DFT results

Task: estimate the SCAN result for a substitutional Bi impurity at the Nb site (BiNb) (site 1 of 3) in Nb5TaN6 (R32, No. 155) (5% Bi doping).
Answer: density of states within about 0.4 eV of the Fermi level 0.105 states/eV per atom

Task: estimate the SevenNet-0 (machine-learned potential) result for ordered Pt2Ge0.25Si0.75 (C2/m, No. 12) (remark: doubtful).
Answer: shear modulus (Hill average) 24.61 GPa, Young's modulus (Hill average) 70.73 GPa and Poisson's ratio (Hill average) 0.437

Task: estimate the DFT-PBEsol result for a substitutional Lu impurity at the Zr site (LuZr) in PtZrGe (F-43m, No. 216) (substituted fraction x = 1/8).
Answer: lattice constant a 6.152 Å, mean distance from the doped site to its 4 nearest neighbours 2.720 Å and change in volume per atom 0.947 %

Task: estimate the DFT-PBE result for a neutral O vacancy (VO) (next to 3 Ga and 1 Mg) in ordered Mg0.5Zn0.5Ga2O4 (F-43m, No. 216) (28-site supercell, all Δμ = 0 relative to the elemental phases).
Answer: formation energy 5.2 eV

Task: estimate the DFT-PBE result for the (010) surface of WSiGe (Cmmm, No. 65) (15.9 Å slab).
Answer: density of states within about 0.2 eV of the Fermi level 0.358 states/eV per atom

Q: What does DFT-PBEsol give for a neutral Al vacancy (VAl) in Al2CoO4 (Fd-3m, No. 227) (28-atom supercell) (remark: doubtful)?
A: The net spin moment of the cell is 0.001 μB and the largest spin moment on one atom is 2.805 μB.

Task: estimate the DFT (LDA) result for the (11-20) surface of GaAgSeTe (P3m1, No. 156) (3.8 Å slab) (remark: doubtful: it includes the strain energy of another functional's geometry).
Answer: surface energy 0.0 J/m2

Task: estimate the HSE06@PBE result for the (100) surface of GaAlAs2 (Pmn21) (8.0 Å film).
Answer: ionization energy 5.6 eV

Q: What does PET-OMat-S (machine-learned potential) give for a substitutional Cd impurity at the Ag site (CdAg) in GaAg2Li (Fm-3m, No. 225) (substituted fraction x = 1/16)?
A: The substitution energy is 0.1 eV.

Q: What does DFT-PBEsol give for β-Pt2Si?
A: The formation energy is -0.7 eV/atom.
When Pt2Si (I4/mmm) is measured, the formation enthalpy is -190 kJ/mol, or -0.64 eV/atom (298.15 K, calorimetry).

Q: What does DFT-PBEsol give for the (100) surface of SiO2 (Pna2_1, No. 33) (10.2 Å slab)?
A: The ionization energy is 6.9 eV.
Experimentally, SiO2 (amorphous) has an ionisation energy of 9.4 eV.

Q: What does optB88-vdW give for an isolated sheet of ZrSSe (P3m1, No. 156) (thickness of 4 layers) (remark: doubtful)?
A: The ionization energy is 5.5 eV.

Q: What does DFT-r2SCAN give for a neutral Al antisite on the Mo site (AlMo) in AlFe2Mo (I4/mmm, No. 139) (32-atom supercell)?
A: The density of states within about 0.4 eV of the Fermi level is 0.602 states/eV per atom, the net spin moment of the cell is 0.012 μB and the largest spin moment on one atom is 2.167 μB.

Task: estimate the rev-vdW-DF2 result for a (110)-oriented slab of CdAg2Li (about 9 Å thick, with zinc in place of the outermost cadmium) (remark: doubtful).
Answer: density of states within about 0.2 eV of the Fermi level 0.403 states/eV per atom

Q: What does DFT-PBEsol give for the (100) surface of SnSiO4 (P-421m) (4.5 Å film)?
A: The electron affinity is 5.1 eV.

Task: estimate the PBE+D3(BJ) result for an isolated sheet of BiSbSeTe2 (R3m, No. 160) (thickness of 2 layers) (remark: doubtful).
Answer: electron affinity 4.6 eV

Q: What does HSE03 give for the (100) surface of tetragonal TiSrO3 (11.1 Å slab)?
A: The theoretical band gap is 3.8 eV.
Experimentally, bulk TiSrO3 (perovskite, I4/mcm) has a band gap of 3.26 eV (single crystal, 3 K, optical absorption).

Task: estimate the DFT-PBEsol result for a substitutional Ge impurity at the Bi site (GeBi) (6-fold site) in FeBi2LaO6 (R3, No. 146) (substituted fraction x = 1/6).
Answer: lattice constant a 5.754 Å, lattice constant c 14.84 Å, mean distance from the doped site to its 6 nearest neighbours 1.984 Å and change in volume per atom -3.579 %

Task: estimate the DFT-PBEsol result for a neutral Li interstitial (Li_{i}) in Ta2HfMgO8 (P2, No. 3) (24-site supercell, all Δμ = 0 relative to the elemental phases) (remark: doubtful: it includes the strain energy of another functional's geometry).
Answer: formation energy 0.2 eV

Task: estimate the HSEsol result for the (110) surface of CsCl-type GaIr (6.5 Å slab).
Answer: theoretical band gap 0.0 eV

Task: estimate the DFT-PBEsol result for Ga3InC3 (P-6m2, No. 187).
Answer: density of states within about 0.2 eV of the Fermi level 0.266 states/eV per atom, shear modulus (Hill average) 30.60 GPa, Young's modulus (Hill average) 85.10 GPa, elastic constant C11 230.9 GPa, elastic constant C12 112.8 GPa and elastic constant C13 59.17 GPa

Q: What does PBE+U give for a neutral O vacancy (Vac_{O}) (next to 1 Au, 1 Cr and 1 V) in V2CrAuO7 (C2, No. 5) (33-atom supercell)?
A: The net spin moment of the cell is 8.999 μB and the largest spin moment on one atom is 2.950 μB.

Task: estimate the MACE-MPA-0 (machine-learned potential) result for NbYO4 (P2_1, No. 4).
Answer: volume 13 Å³/atom
As measured, NbYO4 (C2/c) has a volume of 12.22 Å³/atom (diffraction).

Q: What does PBE+D3(BJ) give for a substitutional P impurity at the Se site (PSe) (site 2 of 2) in ordered CdSe0.4Te0.6 (R3m, No. 160) (16.7% P doping) (remark: doubtful)?
A: The net spin moment of the cell is 0.000 μB and the largest spin moment on one atom is 0.000 μB.

Q: What does PET-OMat-S (machine-learned potential) give for a neutral Co antisite on the Ni site (CoNi) (next to 4 Fe and 8 Ni) in Ni6CoFe (P4/mmm, No. 123) (32-site supercell, all Δμ = 0 relative to the elemental phases)?
A: The formation energy is 0.0 eV.

Q: What does DFT-PBEsol give for the (110) surface of InSb-I (4.6 Å slab)?
A: The electron affinity is 3.8 eV.
Experimentally, the (110) surface of InSb (F-43m) has an electron affinity of 4.59 eV (single crystal, (110) face, photoelectric threshold minus gap).

Task: estimate the MS2 result for the (11-20) surface of Cd2SeTe (P3m1) (9.1 Å film).
Answer: ionization energy 5.7 eV

Task: estimate the DFT-PBE result for a substitutional Pb impurity at the Cu site (PbCu) in BiCuOTe (P4/nmm, No. 129) (substituted fraction x = 1/8).
Answer: substitution energy 0.7 eV

Task: estimate the vdW-DF-cx result for a sheet of WMoS4 (C2/m) (1 layer).
Answer: ionization energy 5.8 eV

Task: estimate the DFT-PBEsol result for the (010) surface of ordered NiGe0.5Si0.5 (Pmc2_1, No. 26) (17.2 Å slab).
Answer: density of states within about 0.2 eV of the Fermi level 0.450 states/eV per atom

Task: estimate the PBE+D3(BJ) result for NiTa2Se5 (Cmcm, No. 63).
Answer: theoretical band gap 0.0 eV

Q: What does LAK give for a neutral Se antisite on the Mn site (SeMn) in ordered MnS0.5Se0.5 (R-3m, No. 166) (28-atom supercell) (remark: doubtful: the moment doesn't fit the electron count, so bands are partly filled on this k-mesh)?
A: The theoretical widest gap near the Fermi level is 0.361 eV and the theoretical gap between filled and empty levels is 0.000 eV.